Formula, Symmetry, Case, Method, Remark, Result, experiment
lithium hexafluorophosphate, "R3̄, no. 148", under +3% of biaxial strain in the (0001) plane (on the ordered crystal's own axes), HSE06@PBE, -, calculated widest gap near the Fermi level 9.894 eV; calculated gap between filled and empty levels 9.894 eV, -
niobium(IV) oxide, "Fddd, no. 70", -, PBEsol, -, density of states within about 0.4 eV of the Fermi level 0.256 states/eV per atom, -
In2 Pd1, -, "(010)-oriented film, about 7 Å thick ({100} on the underlying tetragonal axes), with Sn for the outermost In", LDA, doubtful, density of states within about 0.2 eV of the Fermi level 0.481 states/eV per atom, -
Bi1 Sb1 Se3, "R3m, no. 160", "free-standing 2D crystal, 2 layers", MACE-MPA-0+D3(BJ) (machine-learned potential), -, cleavage energy 0.36 J/m2, -
Ga1 In1 S2, "P3̄m1, no. 164", "free-standing 2D crystal, 2 layers", HSEsol, -, calculated band gap 2.41 eV, -
As3 W2, "C2/m, no. 12", -, PBE, -, lattice constant a 13.48 Å; lattice constant b 3.308 Å; lattice constant c 9.687 Å; β of the conventional cell 124.8 °, "a = 13.322, b = 3.277, c = 9.593 Å (295 K, powder XRD, on the paper's own axes)"
H4 K2 Na2 S3 Se1, "Cm, no. 8", -, r2SCAN, -, energy of formation -0.82 eV/atom, -
SrAg4AsSb, R3m, -, TPSS, -, density of states within about 0.4 eV of the Fermi level 0.146 states/eV per atom, -
Ba2 Ca5, "C2/m, no. 12", -, PBEsol, -, volume 45.2 Å³/atom, -
theta-aluminum(III) oxide, "C2/m, no. 12", "neutral H in an interstitial position, 30-atom cell", BLYP, -, net spin moment of the cell 1 μB; largest spin moment on one atom 0.510 μB, -
HfPtS4, P2/m, "sheet, 1 layer", LDA, doubtful: the cell's symmetry or starting geometry may have kept it from a lower structure, ionization energy 6.28 eV, -
Cd1 Pb1 Se2, "P4/mmm, no. 123", -, optB88-vdW, -, transverse speed of sound in a polycrystal 1.870 km/s; elastic Debye temperature 205.3 K, -
Hg5Se2Te3, R3m, "(11-20) surface, 6.8 Å film", PET-OMAD-S (machine-learned potential), -, surface energy 0.17 J/m2, -
Al1 As1 Te2 Zr2, "P4̄m2, no. 115", -, rev-vdW-DF2, -, density of states within about 0.4 eV of the Fermi level 0.265 states/eV per atom, -
Ga2 S1 Se1, "P6₃mc, no. 186", under -1.5% of biaxial strain in the (0001) plane, PBE+D3(BJ), -, lattice constant a 3.625 Å; lattice constant c 15.86 Å, -
NbWMo2Se8, P3m1, -, LDA, doubtful: it includes the strain energy of another functional's geometry, energy of formation -0.73 eV/atom, -
Al1 Ga2 N8 Nb3, "Pm, no. 6", -, SevenNet-l3i5 (machine-learned potential), -, shear modulus (Hill average) 31.94 GPa; Young's modulus (Hill average) 85.60 GPa; highest zone-centre vibration of the computed cell 857.7 cm⁻¹; energy of mixing from Ga3Nb3N8 and Al3Nb3N8 in the Pm structure -3.535 meV/atom; Poisson's ratio (Hill average) 0.340; longitudinal speed of sound in a polycrystal 5.312 km/s, -
wurtzite cadmium monosulfide (112̄0), "P6₃mc, no. 186", 12.4 Å film, PBEsol, -, mean distance to the nearest neighbour 2.485 Å; distance between the film's outermost nuclei 10.64 Å; shortest distance between two atoms 2.441 Å, -
C2 Nb1 Si1, "P6₃mc, no. 186", "neutral interstitial Nb, 32-atom cell", PBE, -, density of states within about 0.4 eV of the Fermi level 0.305 states/eV per atom, -
Hf2 O8 Si1 Sn1, "I4̄m2, no. 119", -, PBE+U+D3(BJ)-ATM, -, mean electron mass 0.55 m_e, -
Li4SeS, P4/mmm, -, GW (G0W0@PBE), -, calculated band gap 4.47 eV, -
B2 Co1 Fe1 (100), "Pmn2₁, no. 31", 7.5 Å film, PBE, -, work function 5.01 eV, -
Mg1 S3 Zn2, "P3m1, no. 156", "neutral missing Mg atom (site 1 of 2), 36-atom cell", PBE, "doubtful: the moment doesn't fit the electron count, so bands are partly filled on this k-mesh", net spin moment of the cell 1.248 μB; largest spin moment on one atom 0.159 μB, -
Al1 As1 Ga1 In2 P3, "Cm, no. 8", -, PBE+D3(BJ)-ATM, -, bulk modulus 71 GPa, -